Simulation summary

| formula | space group | functional | formation energy [eV per atom] | experiment |
|---|---|---|---|---|
| ZnMn₂As₂ | P3̄m1 | rVV10 | 0.1 | - |
| hexagonal Laves phase Os₂Sc | - | BEEF-vdW, with its ensemble's spread | -0.4 | - |
| C40 VSi₂ | P6₄22 | rev-vdW-DF2 | -0.5 | formation enthalpy -112 kJ/mol (give or take 0.021, by high-temperature calorimetry) |
| AlNiY | P6̄2m | PBE+D3 | -0.6 | - |
| geikielite (TiMgO₃) | - | rVV10 | -3.2 | formation enthalpy -1573.6 kJ/mol |
| orthorhombic Ba2SiO4 | Pnma | optB86b-vdW | -3.2 | formation enthalpy -2297 kJ/mol (298 K, calorimetry) |
| CuAg₃S₂ | I4₁/amd | PBE | -0.1 | - |
| hexagonal ZnS | - | r2SCAN | -1.0 | ZnS (sphalerite, F-43m): formation enthalpy -1.0674 eV/atom (298.15 K) |